DFT results

We ran GGA-PBEsol on SnSiO₄ (C2, No. 5) and found that its calculated energy gap is 3.1 eV. We ran PBE+D3(BJ) on indium(II) telluride (R3m, No. 160) and found that its D_calc is 5.721 g cm⁻³, its avg. NN distance rNN is 2.825 Å, its a is 4.324 Å, its lattice constant c is 26.07 Å and its minimum distance from In to any other atom is 2.789 Å. As measured, InTe (tetragonal, I4/mcm) has a density of 6.29 g/cm³. We ran GGA-PBEsol on Co₇NiSi₈ (R3, No. 146) (under biaxial strain of +1.5% in the (0001) plane, other dimensions fixed) and found that its avg. NN distance rNN is 2.322 Å, its shortest Co–neighbor distance in the first coordination shell is 2.311 Å and its maximum first-shell bond length around cobalt is 2.767 Å. When Ge₃SiO₈ (Cmmm, No. 65) is calculated with GW (G0W0@PBE), the calculated energy gap is 4.5 eV. When NbMoN₂ (P6₃/mmc, No. 194) (uniaxial ε_[0001] = +2.4%, ε⊥ = 0) is calculated with GGA-PBE, the avg. NN distance rNN is 2.200 Å, the shortest Mo–neighbor distance in the first coordination shell is 2.168 Å and the maximum first-shell bond length around molybdenum is 2.168 Å. When Sn₃Ge₃N₈ (R3, No. 146) (+0.8% (0001) biaxial strain) is calculated with GGA-PBE, the relative change in the (0001) interplanar spacing is -0.388 %. When a 2D slab of ZrSnSe₄ (in-plane strain: +1.6%, biaxial) is calculated with GGA-PBEsol, the WF is 5.9 eV. We ran AM05 on L12 HfRh₃ (-2.4% (001) biaxial strain) and found that its DOS within ~0.2 eV of EF is 0.869 states/eV per atom, its mean carrier speed at the Fermi energy is 4.440 10⁵ m/s, its strain energy per atom is 20.76 meV/atom and its avg. in-plane stress (+ = tension) is -9.653 GPa. We ran SCAN on YLuAl₂O₆ (P-3m1, No. 164) (+2.4% [0001] uniaxial strain) and found that its calculated energy gap is 4.2 eV. When HfTa₂C₂Si (P-3m1, No. 164) is calculated with GGA-PBEsol, the atomic volume is 13 A^3/atom. We ran GGA-PBEsol on In2GaAlSb4 (Pmm2) (+1.5% uniaxial strain along [010]) and found that its calculated energy gap is 0.0 eV. We ran PET-OMAD-S (machine-learned potential) on Ta₄WHfC₆ (P3m1, No. 156) and found that its bulk elastic modulus is 303 GPa. When Cs₂PbSnI₆ (P4/m, No. 83) (at 6 GPa) is calculated with r²SCAN+rVV10, the calculated energy gap is 0.0 eV. When CsPb0.5Sn0.5I3 (alloy, Pnma) is measured, the band gap is 1.34 eV (film, optical absorption). We ran GGA-PBE on InAlP₂ (P3m1, No. 156) (+1% (0001) biaxial strain) and found that its relative change in the (0001) interplanar spacing is -0.484 %. We ran GGA-PBE on a 2D slab of platinum(IV) selenide and found that its frequency of the lowest Γ-point optical mode (negative values denote imaginary frequencies) is 170.0 cm⁻¹. We ran GGA-PBE on CuZn₂O₃ (P3m1, No. 156) (P3m1 chemical order, 33% hetero-pairs) (remark: doubtful) and found that its DOS within ~0.4 eV of EF is 0.493 states/eV per atom and its electron spin polarization in an energy window around EF is -7.25 %. When LiAg₃Ir₂O₆ (C2/m, No. 12) is calculated with GGA-PBE, the magnetization M is 0.2 μ_B/atom. When Bi4Te2Se (R-3m) (-0.8% uniaxial strain along [1-100]) is calculated with PBE+D3(BJ), the strain energy per atom is 0.306 meV/atom and the uniaxial tensile stress (negative in compression) is -0.383 GPa. We ran GGA-PBEsol on Li₂TaNbSe₆ (R3, No. 146) and found that its CBM effective mass is 0.38 mₑ. We ran PBE+U on KFe2O3 (C2/m) and found that its atomic volume is 17 A^3/atom. When HfTi₂NiSi₄ (Pm, No. 6) (-0.75% (100) biaxial strain) is calculated with r²SCAN, the maximum first-shell bond length around titanium is 2.773 Å and the relative change in the (100) interplanar spacing is 0.637 %. We ran revPBE on Cd₃HgO₄ (P4/mmm, No. 123) (at the lattice parameters of MnCd₃O₄) and found that its DOS within ~0.4 eV of EF is 0.079 states/eV per atom. When barium tin oxide (Cmmm, No. 65) (at the lattice parameters of PbSnO₃) is calculated with GGA-PBE (remark: doubtful), the average electronic part of the relative permittivity is 5.070 and the direction-averaged n(0) is 2.252. In the lab, BaSnO3 (Pm-3m) shows a refractive index of 1.94 (single crystal, at 1000 nm, melt-grown). In the lab, unstrained BaSnO3 (cubic perovskite, Pm-3m) shows an electronic permittivity of 3.3 (single crystal). We ran PBE+D3(BJ) on Cd2SeTe (R3m) (-1% biaxial strain in the (0001) plane) and found that its frequency of the lowest Γ-point optical mode (negative values denote imaginary frequencies) is 27.80 cm⁻¹.